Computed values

rocksalt SrO in Fm-3m, no. 225, Hf_Sr defect, 1 out of 16 by SOGGA11 (remark: doubtful: the moment doesn't fit the electron count, so bands are partly filled on this k-mesh) → net spin moment of the cell 0.518 μB, largest spin moment on one atom 0.018 μB
Se1 Zn1 in R3m, no. 160, (11-20) face, d_slab = 8.0 Å by rMS-RPBEl → electron affinity 3.3 eV; vs experimental value: Se1 Zn1 (F-43m): electron affinity = 4.09 eV (approximate value)
B7N5P2 in R3m by GGA-PBEsol → density of states within about 0.4 eV of the Fermi level 0.072 states/eV per atom
Ga1 La6 Sb2, (10-10)-oriented film, ≈15-Å-thick layer, indices in the ordered crystal's lattice basis by GGA-PBEsol → calculated band gap 0.0 eV
Mg2 Pt3 Zr1 in P-3m1, no. 164, Vac_Mg× defect (site 1 of 3), supercell size: 36 atoms, reference: pure elements by PET-OMAD-S (machine-learned potential) → defect formation energy 2.7 eV
Co2 Fe2 Ni1 in I4mm, no. 107, (100) face, d_slab = 4.9 Å by r²SCAN → density of states within about 0.2 eV of the Fermi level 0.910 states/eV per atom, spin polarisation near the Fermi level -67.76 %, largest spin moment on one atom 3.123 μB
Sr2Au2Bi in Cmmm by PET-OMat-S (machine-learned potential) → energy of formation -0.8 eV/atom
Ti4SnTe8 in R-3m, neutral C interstitial, 26-atom cell, from the pure elements by r2SCAN+D3(BJ) (remark: doubtful: it includes the strain energy of another functional's geometry) → defect formation energy 1.0 eV
Ge1 Nb5 in Cmmm, no. 65, Vac_Nb× defect (site 1 of 3), 24 atoms per supercell by r²SCAN → density of states within about 0.4 eV of the Fermi level 0.810 states/eV per atom
As1 Br1 Hg3 S4 in P63mc, no. 186, In_Hg defect, 1 out of 12 by HSE → calculated widest gap near the Fermi level 1.895 eV, calculated gap between filled and empty levels 0.000 eV; vs experimental value: As1 Br1 Hg3 S4 (P63mc): optical gap = 2.43 eV (taken as an indirect gap, at room temperature, from a Tauc plot of absorption, on a single crystal)
Mo2GaC, (10-10) film, about 8 Å thick, with Al for the outermost Ga by HSE → density of states within about 0.2 eV of the Fermi level 0.536 states/eV per atom
Ti3Cu in Pm-3n, neutral Ti-on-Cu antisite, 32-atom cell by r²SCAN → density of states within about 0.4 eV of the Fermi level 1.242 states/eV per atom
Hf3 Rh2 Ta1 in P4/mmm, no. 123, (110) face, d_slab = 4.6 Å by PBEsol+DMFT → largest lasting moment of a d shell in the paramagnet 0.041 μB, largest instantaneous moment of a d shell 1.235 μB, mass enhancement of the quasiparticles 1.013
1T-CrSe2 by rev-vdW-DF2 → calculated band gap 0.0 eV; vs experimental value: CrSe2 (1H (trigonal prismatic) monolayer, P63/mmc): band gap = 0.75 eV (monolayer, film, nanostructure, scanning tunneling spectroscopy)
ScTi2Zn6 in P6/mmm, (10-10) surface, 6.4 Å film by GGA-PBEsol → work function 4.6 eV
Br6 Cs1 Li2 Y1 in P1, no. 1, Cd_Li defect (site 2 of 2), 1 out of 6 by GGA-PBEsol → net spin moment of the cell 1 μB, largest spin moment on one atom 0.368 μB
Se3 V2 in C2/m, no. 12, atomically thin sheet, 2 layers thick by r²SCAN (remark: doubtful: the smearing may have much effect on the result) → work function 5.1 eV
romarchite (SnO), C_O defect, 1 out of 16 by optB86b-vdW (remark: doubtful: the average over energy may be far from the value at the Fermi level itself, and can even change the other way) → density of states within about 0.4 eV of the Fermi level 0.119 states/eV per atom
wurtzite-derived Mg2SbN3, (100) face, d_slab = 10.3 Å by r²SCAN → surface energy 1.4 J/m2
Cu1 Sc1 Se1 Sr1 Te2 in Cmcm, no. 63, (110) face, d_slab = 7.9 Å by r²SCAN → electron affinity 3.6 eV
Co1 Rh1 V6 in Pm-3, no. 200 by r²SCAN → density 7.546 g/cm³, mean distance to the nearest neighbour 2.382 Å, lattice constant a 4.686 Å, mean distance from V to its 14 nearest neighbours 2.723 Å
XA-type Fe2CoSi, Vac_Co× defect, 32 atoms per supercell by HISS (remark: doubtful: the run may have ended in a false, metastable or unconverged electronic or spin state) → density of states within about 0.4 eV of the Fermi level 0.289 states/eV per atom, spin polarisation near the Fermi level -23.69 %, net spin moment of the cell 52.78 μB, largest spin moment on one atom 3.093 μB
S3 Se1 Ta1 W1, Cl_S defect (site 1 of 3) in a sheet, 1 out of 18 by HSE → density of states within about 0.4 eV of the Fermi level 0.245 states/eV per atom
Cd6 Se5 Te1 in P31m, no. 157, (10-10) face, d_slab = 19.6 Å by GGA-PBEsol → calculated band gap 1.0 eV